Computed values

CuInTe2 (copper indium telluride) [#160] by r2SCAN → average DOS within approximately ±0.2 eV of the Fermi level 0.094 states/eV per atom
CaAu2P4 [#139], on the lattice of CaNi2P4 by r2SCAN → average DOS within approximately ±0.2 eV of the Fermi level 0.476 states/eV per atom
AgCu2AsTe4 [I-42m] by PBEsol+D3 → average DOS within approximately ±0.2 eV of the Fermi level 0.290 states/eV per atom
NiAg2Si [#139] by BLYP → average DOS within approximately ±0.2 eV of the Fermi level 0.492 states/eV per atom, Fermi velocity averaged over the Fermi surface 5.958 10⁵ m/s
HfZrPd2Cu2Al2 [P-4m2] by WC → average DOS within approximately ±0.2 eV of the Fermi level 0.406 states/eV per atom
TiNbCN [P4/mmm] by r2SCAN → average DOS within approximately ±0.2 eV of the Fermi level 0.373 states/eV per atom, Fermi velocity averaged over the Fermi surface 7.378 10⁵ m/s, G_Hill 197.5 GPa, E_VRH 486.0 GPa, elastic constant C11 547.3 GPa, elastic constant C12 199.5 GPa; vs experiment: TiNbCN (alloy, Fm-3m): Young's modulus = 460 GPa (sound velocity)
Cu2Al [I4/mmm] by optB88-vdW → average DOS within approximately ±0.2 eV of the Fermi level 0.258 states/eV per atom, Fermi velocity averaged over the Fermi surface 10.11 10⁵ m/s
MnFeB2 [#38], +4.5% biaxial strain in the (001) plane, other dimensions held by HISS → average DOS within approximately ±0.2 eV of the Fermi level 0.248 states/eV per atom, spin polarisation near the Fermi level 3.34 %, maximum site-projected spin moment 3.631 μB, energy difference ΔE with respect to the unstrained lattice 32.51 meV/atom, mean in-plane stress (negative in compression) 11.78 GPa
WMo2VC4 [#25] by r2SCAN-L → average DOS within approximately ±0.2 eV of the Fermi level 0.455 states/eV per atom
Ba2Ag2Al [#71], on the lattice of Sr2Ag2Al by HSE06 → average DOS within approximately ±0.2 eV of the Fermi level 0.574 states/eV per atom
Mg2Sc6N [Fm-3m] by LDA → average DOS within approximately ±0.2 eV of the Fermi level 1.217 states/eV per atom, G_Hill 42.05 GPa, E_VRH 105.1 GPa, elastic constant C11 102.2 GPa, elastic constant C12 54.09 GPa, elastic constant C44 61.13 GPa
NaZr2PTe2 [#166] by r2SCAN → average DOS within approximately ±0.2 eV of the Fermi level 0.273 states/eV per atom
Heusler MnPd2In, at 10 GPa by PBEsol → average DOS within approximately ±0.2 eV of the Fermi level 0.465 states/eV per atom, Fermi velocity averaged over the Fermi surface 6.790 10⁵ m/s, spin polarisation near the Fermi level -22.82 %, maximum site-projected spin moment 3.752 μB; vs experiment: MnPd2In (cubic, Fm-3m) at ambient pressure: ordered moment = 4.3 μB (for Mn, 4.2 K)
Mo2IrSi3 [P4/mmm] by PBEsol+SOC → average DOS within approximately ±0.2 eV of the Fermi level 0.624 states/eV per atom
ZrRuAl [#63] by LDA → average DOS within approximately ±0.2 eV of the Fermi level 0.582 states/eV per atom
Hf2TiN [#194] by LDA → average DOS within approximately ±0.2 eV of the Fermi level 0.902 states/eV per atom
Sc2Sn [P63/mmc], on the lattice of Ti2Sn by HSE06 → average DOS within approximately ±0.2 eV of the Fermi level 0.863 states/eV per atom
Ti2HfSb [#123], on the lattice of Ti2NbSb by MS-PBEl → average DOS within approximately ±0.2 eV of the Fermi level 1.092 states/eV per atom, Fermi velocity averaged over the Fermi surface 2.530 10⁵ m/s
CoPtAl5 [#8], on the lattice of CoNiAl5 by HISS+SOC → average DOS within approximately ±0.2 eV of the Fermi level 0.230 states/eV per atom
fluorite-type PtSn2 [#225], +1.2% biaxial strain in the (110) plane by HSE06 → average DOS within approximately ±0.2 eV of the Fermi level 0.280 states/eV per atom, Fermi velocity averaged over the Fermi surface 10.42 10⁵ m/s, energy difference ΔE with respect to the unstrained lattice 3.003 meV/atom, mean in-plane stress (negative in compression) 1.845 GPa
HfVW2 [#65] by HSE06 → average DOS within approximately ±0.2 eV of the Fermi level 0.769 states/eV per atom, Fermi velocity averaged over the Fermi surface 4.621 10⁵ m/s
La2Y2Ge2O [#139] by r2SCAN-L (remark: doubtful: the average over energy may be far from the value at the Fermi level itself, and can even change the other way) → average DOS within approximately ±0.2 eV of the Fermi level 0.993 states/eV per atom
VPtGe [P21/m] by HSE06 → average DOS within approximately ±0.2 eV of the Fermi level 0.327 states/eV per atom
Cu2Ga [P-3m1] by PBEsol+D3 → average DOS within approximately ±0.2 eV of the Fermi level 0.212 states/eV per atom
MgAu2Sn [#123] by PBEsol → average DOS within approximately ±0.2 eV of the Fermi level 0.334 states/eV per atom, elastic constant C11 121.6 GPa, elastic constant C12 59.54 GPa, elastic constant C13 91.25 GPa, elastic constant C33 125.7 GPa, elastic constant C44 17.77 GPa
HfSnSe2Te2 [#12], +2% biaxial strain in the (100) plane, other dimensions held by LDA → average DOS within approximately ±0.2 eV of the Fermi level 0.501 states/eV per atom
V3Mo2 [#166], -0.75% uniaxial strain along [0001] by PBEsol → average DOS within approximately ±0.2 eV of the Fermi level 0.892 states/eV per atom, energy difference ΔE with respect to the unstrained lattice 0.431 meV/atom, uniaxial stress σ (positive in tension) -0.910 GPa
Ir3Pt [#166] by MVS → average DOS within approximately ±0.2 eV of the Fermi level 0.859 states/eV per atom, Fermi velocity averaged over the Fermi surface 6.046 10⁵ m/s
YRuZn [#187] by PBEsol → average DOS within approximately ±0.2 eV of the Fermi level 0.401 states/eV per atom, Fermi velocity averaged over the Fermi surface 5.491 10⁵ m/s, unscreened plasma energy averaged over polarisation directions 4.464 eV, in-plane Drude plasma frequency 4.499 eV, unscreened plasma frequency along c 4.394 eV, (ρλ)_avg over directions 15.24 10⁻¹⁶ Ω m²
ZrZnGa2 [#123] by HSE06 → average DOS within approximately ±0.2 eV of the Fermi level 0.230 states/eV per atom, Fermi velocity averaged over the Fermi surface 9.071 10⁵ m/s, G_Hill 73.36 GPa, E_VRH 179.8 GPa, elastic constant C11 202.8 GPa, elastic constant C12 57.59 GPa
BaCu4As2 [#65], -1.2% biaxial strain in the (100) plane by PBEsol → average DOS within approximately ±0.2 eV of the Fermi level 0.374 states/eV per atom, mean in-plane stress (negative in compression) -1.832 GPa
Ru4SnN2O [#187] by HSE12s → average DOS within approximately ±0.2 eV of the Fermi level 0.485 states/eV per atom